GGA-PBE predicts that Ga2NP [P3m1] (-1% equibiaxial strain in (0001)) has a volume of 15.9 Å³/atom.

GGA-PBE gives Ca2InVO6 [P21/c] a volume of 12.4 Å³/atom.

GGA-PBEsol predicts that bismuth cobaltate [R3c] (+2% biaxial (0001) strain at constant perpendicular cell length) (remark: doubtful: the average over energy may be far from the value at the Fermi level itself, and can even change the other way) has a density of states within about 0.2 eV of the Fermi level of 0.352 states/eV per atom.

PET-OMat-S (machine-learned potential) predicts that W3MoB8 [P3m1] (shear strain of +3.38% between the [11-20] and [1-100] directions) has an energy relative to the unstrained cell of 7.331 meV/atom and a shear stress of 7.526 GPa.

When VB2 (P6/mmm) is measured, the Debye temperature is 850 K (calorimetric, low-temperature specific heat). r2SCAN+rVV10 gives AlB2-type vanadium diboride an elastic Debye temperature of 1171 K.

PBE+D3(BJ) gives SbVSe4 [P-6m2] (+1% equibiaxial strain in (11-20)) a strain normal to the (11-20) plane of -0.422 %.

r²SCAN predicts that Hg2Mg2S3Se [P3m1] has a density of 5.141 g/cm³, a mean distance to the nearest neighbour of 2.515 Å, a lattice constant a of 4.158 Å, a lattice constant c of 13.48 Å and a mean distance from the Mg site to its 4 nearest neighbours of 2.519 Å.

In experiments on unstrained LaAlO3 (R-3c), the volume is 10.85 Å³/atom (diffraction). DFT-LDA predicts that rhombohedral LaAlO3 [R-3c] (+1% biaxial strain in the (0001) plane) has a volume of 10.7 Å³/atom.

GGA-PBEsol gives a sheet of MoS2 (on the lattice of MoSe2) an ionization potential of 5.75 eV.

PBE+U predicts that Pb2HfTiO6 [P4/mmm] has a theoretical smallest direct gap of 2.017 eV.

HSE gives CoMg3O4 [Pm] a magnetic moment of 0.00 μB/atom.

SevenNet-l3i5+D3(BJ) (machine-learned potential) gives Sn2S3Se [Pmc21] (-1.2% uniaxial deformation along [010]) an energy relative to the unstrained cell of 0.928 meV/atom and a uniaxial stress, positive in tension of -1.058 GPa.

In experiments on HfO2 (phase not stated), the electronic permittivity is 4 (from refractive index squared) and the refractive index is 1.95 (infrared). r²SCAN predicts that hafnium dioxide [Pbcn] has a mean electronic relative permittivity of 4.384 and a long-wavelength refractive index (mean over directions) of 2.094.

SevenNet-0 (machine-learned potential) gives Cs2Tl2Br3Cl3 [Fmm2] a formation energy of -1.32 eV/atom.

r²SCAN gives Cd2Ga2O5 [P-3m1] a theoretical smallest direct gap of 1.361 eV.

GGA-PBEsol gives Ca2AuN [Fm-3m] a theoretical smallest direct gap of 0.513 eV.